Computed values

Compound  Symmetry  Functional  Remark  Result  lab value
As₂SeTe₂  R3m  PET-OMat-S+D3(BJ) (machine-learned potential)  -  isotropic shear modulus μ (Hill approximation) 17.39 GPa; E_Hill 45.68 GPa; energy relative to the C2/m phase -46.07 meV per atom; Poisson's ratio from the Hill-averaged bulk and shear moduli 0.314  -
HgZnSeTe  R3m  MACE-MPA-0 (machine-learned potential)  -  isotropic shear modulus μ (Hill approximation) 15.51 GPa; E_Hill 41.29 GPa; elastic stiffness coefficient c11 63.58 GPa; elastic stiffness coefficient c12 29.87 GPa; elastic stiffness coefficient c13 25.30 GPa; elastic stiffness coefficient c33 79.76 GPa  -
ordered NiGe₀.₁₂₅Si₀.₈₇₅  Pm  GFN1-xTB (tight binding)  doubtful: it relaxed to a cell whose proportions differ from the given one's by over 8%  isotropic shear modulus μ (Hill approximation) 24.93 GPa; E_Hill 68.68 GPa  -
ordered ZnSe₀.₅Te₀.₅  P2  SevenNet-l3i5 (machine-learned potential)  -  isotropic shear modulus μ (Hill approximation) 22.78 GPa; E_Hill 60.18 GPa  -
LuHf2Zr  Pmm2  PET-OMat-S (machine-learned potential)  -  isotropic shear modulus μ (Hill approximation) 54.15 GPa; E_Hill 133.6 GPa; Poisson's ratio from the Hill-averaged bulk and shear moduli 0.233; polycrystalline longitudinal elastic wave velocity vl 3.788 km/s; S-wave velocity of the polycrystalline material 2.235 km/s; θD from elastic constants 256.1 K  -
rock-salt tin telluride  Fm3̄m  AM05  -  isotropic shear modulus μ (Hill approximation) 30.80 GPa; E_Hill 75.51 GPa; elastic stiffness coefficient c11 134.2 GPa; elastic stiffness coefficient c12 1.74 GPa; elastic stiffness coefficient c44 17.40 GPa; Poisson's ratio from the Hill-averaged bulk and shear moduli 0.226  shear modulus = 20.8 GPa (isotropic average of measured elastic constants), Young's modulus = 51.2 GPa (ultrasonic pulse echo), C11 = 109.3 GPa (cubic, 293 K), C12 = 2.1 GPa (cubic, 293 K), C44 = 9.69 GPa (298 K), Poisson's ratio = 0.267 (isotropic average of measured elastic constants)
PdPt₃SiGe₃  Pm  SevenNet-0 (machine-learned potential)  -  isotropic shear modulus μ (Hill approximation) 15.79 GPa; E_Hill 45.61 GPa  -
WIrCoNi  Pmmm  SevenNet-l3i5 (machine-learned potential)  -  isotropic shear modulus μ (Hill approximation) 97.48 GPa; E_Hill 261.6 GPa; Poisson's ratio from the Hill-averaged bulk and shear moduli 0.342; polycrystalline longitudinal elastic wave velocity vl 5.064 km/s; S-wave velocity of the polycrystalline material 2.485 km/s; θD from elastic constants 353.5 K  -
Li₂HgI₄  I4̄  PET-OMat-S+D3(BJ) (machine-learned potential)  -  isotropic shear modulus μ (Hill approximation) 5.52 GPa; E_Hill 14.78 GPa; elastic stiffness coefficient c11 19.30 GPa; elastic stiffness coefficient c12 13.99 GPa; elastic stiffness coefficient c13 12.78 GPa; elastic stiffness coefficient c33 18.72 GPa  -
Al₃As₂Sb  P3m1  SevenNet-l3i5 (machine-learned potential)  -  isotropic shear modulus μ (Hill approximation) 26.66 GPa; E_Hill 69.37 GPa; elastic stiffness coefficient c11 95.60 GPa; elastic stiffness coefficient c12 37.94 GPa; elastic stiffness coefficient c13 38.15 GPa; elastic stiffness coefficient c33 103.7 GPa  -
selenium  P3₁21  r²SCAN  doubtful: it relaxed to a cell whose proportions differ from the given one's by over 8%  isotropic shear modulus μ (Hill approximation) 7.79 GPa; E_Hill 19.77 GPa; elastic stiffness coefficient c11 13.58 GPa; elastic stiffness coefficient c12 5.45 GPa; elastic stiffness coefficient c13 13.96 GPa  shear modulus = 6.46 GPa (gray), Young's modulus = 24 GPa, C11 = 18.6 GPa (trigonal, single crystal, 298 K), C12 = 6.6 GPa (single crystal), C13 = 25.2 GPa (trigonal, single crystal, 298 K)
Ga3As2Sb  I-4m2  LDA  -  isotropic shear modulus μ (Hill approximation) 40.22 GPa; E_Hill 100.2 GPa; elastic stiffness coefficient c11 126.2 GPa; elastic stiffness coefficient c12 24.88 GPa; elastic stiffness coefficient c13 46.68 GPa; elastic stiffness coefficient c33 102.6 GPa  -
MgIn₂HfO₆  P3̄m1  MACE-MPA-0 (machine-learned potential)  -  isotropic shear modulus μ (Hill approximation) 42.86 GPa; E_Hill 117.4 GPa; elastic stiffness coefficient c11 203.2 GPa; elastic stiffness coefficient c12 115.9 GPa; elastic stiffness coefficient c13 126.6 GPa; elastic stiffness coefficient c33 201.2 GPa  -
SrMgO₂  R3̄m  rigid-ion Morse (force field)  -  isotropic shear modulus μ (Hill approximation) 44.96 GPa; E_Hill 118.2 GPa; elastic stiffness coefficient c11 142.5 GPa; elastic stiffness coefficient c12 89.76 GPa; elastic stiffness coefficient c13 72.31 GPa; elastic stiffness coefficient c33 211.1 GPa  -
Ni₅Pd  P3̄m1  EAM (force field)  -  isotropic shear modulus μ (Hill approximation) 62.06 GPa; E_Hill 163.5 GPa; elastic stiffness coefficient c11 269.7 GPa; elastic stiffness coefficient c12 133.7 GPa; elastic stiffness coefficient c13 81.63 GPa; elastic stiffness coefficient c33 227.6 GPa  -
In5P3As2  R3m  PET-OMAD-S (machine-learned potential)  -  isotropic shear modulus μ (Hill approximation) 28.07 GPa; E_Hill 72.86 GPa; elastic stiffness coefficient c11 104.7 GPa; elastic stiffness coefficient c12 41.93 GPa; elastic stiffness coefficient c13 34.21 GPa; elastic stiffness coefficient c33 110.8 GPa  -
HfNbTi₂O₈  Cmmm  CHGNet 0.3.0 (machine-learned potential)  -  isotropic shear modulus μ (Hill approximation) 64.77 GPa; E_Hill 173.6 GPa; Poisson's ratio from the Hill-averaged bulk and shear moduli 0.340; polycrystalline longitudinal elastic wave velocity vl 6.733 km/s; S-wave velocity of the polycrystalline material 3.315 km/s; θD from elastic constants 489.2 K  -
Sr₅Hg₄Al  P4/mmm  SevenNet-l3i5 (machine-learned potential)  -  isotropic shear modulus μ (Hill approximation) 14.23 GPa; E_Hill 36.73 GPa; elastic stiffness coefficient c11 44.43 GPa; elastic stiffness coefficient c12 21.54 GPa; elastic stiffness coefficient c13 21.83 GPa; elastic stiffness coefficient c33 43.98 GPa  -
CsTlAs₂F₁₂  P1̄  GGA-PBEsol  -  isotropic shear modulus μ (Hill approximation) 6.28 GPa; E_Hill 16.77 GPa; Poisson's ratio from the Hill-averaged bulk and shear moduli 0.337; polycrystalline longitudinal elastic wave velocity vl 2.362 km/s; S-wave velocity of the polycrystalline material 1.173 km/s  -
In₂AlPSb₂  P3m1  PBE+D4  -  isotropic shear modulus μ (Hill approximation) 24.45 GPa; E_Hill 63.37 GPa; elastic stiffness coefficient c11 88.48 GPa; elastic stiffness coefficient c12 35.65 GPa; elastic stiffness coefficient c13 29.43 GPa; elastic stiffness coefficient c33 99.84 GPa  -
ordered AlAs₀.₆Sb₀.₄  R3m  MACE-MPA-0+D3(BJ) (machine-learned potential)  -  isotropic shear modulus μ (Hill approximation) 29.42 GPa; E_Hill 77.92 GPa; elastic stiffness coefficient c11 118.0 GPa; elastic stiffness coefficient c12 51.38 GPa; elastic stiffness coefficient c13 48.38 GPa; elastic stiffness coefficient c33 132.6 GPa  -
tellurium  P4/mmm  PET-OMAD-S (machine-learned potential)  -  isotropic shear modulus μ (Hill approximation) 6.11 GPa; E_Hill 17.62 GPa; Poisson's ratio from the Hill-averaged bulk and shear moduli 0.441; polycrystalline longitudinal elastic wave velocity vl 2.917 km/s; S-wave velocity of the polycrystalline material 0.948 km/s; θD from elastic constants 102.1 K  Te (A8, P3121): shear modulus = 16.67 GPa (approximate); Te (P3221): transverse speed of sound = 1.41 km/s (polycrystal, 98% dense, ultrasonic pulse-echo), Debye temperature = 152 K (calorimetric, handbook value); Te (hexagonal, P3121): Young's modulus = 42 GPa, Poisson's ratio = 0.33, longitudinal speed of sound = 2610 m/s (293 K)
RuZr3Ni2Si3  P3m1  SevenNet-0 (machine-learned potential)  -  isotropic shear modulus μ (Hill approximation) 24.15 GPa; E_Hill 68.43 GPa; elastic stiffness coefficient c11 160.0 GPa; elastic stiffness coefficient c12 117.9 GPa; elastic stiffness coefficient c13 129.9 GPa; elastic stiffness coefficient c33 157.3 GPa  -
Fe₂Mn  I4/mmm  MACE-MPA-0 (machine-learned potential)  -  isotropic shear modulus μ (Hill approximation) 67.45 GPa; E_Hill 164.3 GPa; elastic stiffness coefficient c11 246.4 GPa; elastic stiffness coefficient c12 -14.76 GPa; elastic stiffness coefficient c13 74.31 GPa; elastic stiffness coefficient c33 121.0 GPa  -